Computed values

KO3I in P21/m, monoclinic, (010) surface, 6.4 Å film by vdW-DF2 → CBM depth below vacuum 2.84 eV
ε-InSe in P-6m2, Na substituting for Se (site 2 of 2), 1 in 16 by DFT-LDA (remark: doubtful) → computed width of the largest electronic gap close to EF 0.335 eV [experiment: undoped InSe (P-6m2): band gap = 1.31 eV (4 K, near-band-edge photoluminescence peak)]
ScAg2O4 in I41/a by SevenNet-0 (machine-learned potential) → atomic volume 11.7 Å³ per atom
IrRh2Pt in P4/mmm, (110) surface, 5.7 Å film by DFT (PBEsol) → specific surface energy 2.81 J m-2
YCu3Al2 in Cmcm, orthorhombic, neutral copper on the aluminum site, 24-atom cell by r2SCAN meta-GGA → DOS within ~0.4 eV of EF 0.424 states/eV per atom
Zn7S4Se3 in R3, rhombohedral, phosphorus at the selenium position, 1 in 6 by AM05 (remark: doubtful: it includes the strain energy of another functional's geometry) → substitution energy 2.09 eV
Nb4AgSnC2 in P-6m2, hexagonal, (11-20) surface, 7.9 Å film by PET-MAD-S 1.6 (machine-learned potential) → specific surface energy 2.21 J m-2
InGaPSb in P3m1, trigonal by DFT-LDA → atomic volume 26.4 Å³ per atom
La2BiS in R-3m, rhombohedral by BLYP → DOS within ~0.4 eV of EF 0.494 states/eV per atom
KNa2LaCl6 in R3, rhombohedral, lithium at the sodium position (site 1 of 2), 1 in 6 by r²SCAN+D3(BJ) → computed width of the largest electronic gap close to EF 5.158 eV, computed electronic gap between occupied and empty levels 5.158 eV
Y3Co2Ni in P4/mmm, (110) surface, 7.0 Å film by HSE12s → DOS within ~0.2 eV of EF 0.803 states/eV per atom, spin polarization around the Fermi energy -15.30 %, largest on-site spin moment 1.851 μ_B
Cd3Zn2Se4Te in Cm, monoclinic by mBJ → computed width of the largest electronic gap close to EF 1.068 eV, computed electronic gap between occupied and empty levels 1.068 eV
TaMo3Se8 in Pm, monoclinic, bismuth at the molybdenum position (site 3 of 3), 1 in 6 by r²SCAN+rVV10 → DOS within ~0.4 eV of EF 0.362 states/eV per atom
YBiO3 in R-3, rhombohedral, (0001) surface, 14.8 Å film by MS1 → ionization potential (IP) 6.13 eV
Fe5Si in Cmmm, orthorhombic by r2SCAN meta-GGA (remark: doubtful: it relaxed to a cell whose proportions differ from the given one's by over 8%) → DOS within ~0.2 eV of EF 0.641 states/eV per atom, spin polarization around the Fermi energy -40.51 %, isotropic shear modulus μ (Hill approximation) 38.81 GPa, Hill-averaged Young's modulus 107.7 GPa, largest on-site spin moment 2.750 μ_B, Poisson's ratio (Voigt–Reuss–Hill average) 0.388
Al2Si2O7 in C2/m, monoclinic, (010) surface, 8.1 Å film by vdW-DF3-opt2 → CBM depth below vacuum 3.30 eV
WRu2 in I41/amd, (001) surface, 5.9 Å film by MVS → workfunction 4.91 eV
In2Ga4AlSb7 in Imm2, orthorhombic, tellurium at the antimony position (next to 1 Ga and 3 In), 1 in 14 by r²SCAN+SOC (remark: doubtful: it includes the strain energy of another functional's geometry) → substitution energy 0.25 eV
Hf2FeN2 in I4/mmm by HSE06 hybrid DFT → magnetic moment per atom 0.31 Bohr magnetons per atom
ZrS2 in P63mc, hexagonal by rev-vdW-DF2 → atomic volume 22.7 Å³ per atom
Cr3Si-type Nb3Rh, nickel at the rhodium position, 1 in 8 by DFT (PBEsol) → substitution energy 0.88 eV
BeCdZnTe3 in P3m1, trigonal, (11-20) surface, 6.4 Å film by HSE06 hybrid DFT → CBM depth below vacuum 3.51 eV
Pd8AuZn2 in C2/m, (001) surface, 17.8 Å film by HSE12 (remark: doubtful: it includes the strain energy of another functional's geometry) → specific surface energy 1.55 J m-2
Ca2AlNbO6 in P21/c, monoclinic, neutral oxygen interstitial, 40-atom cell, from the pure elements by DFT (PBEsol) → formation energy 1.53 eV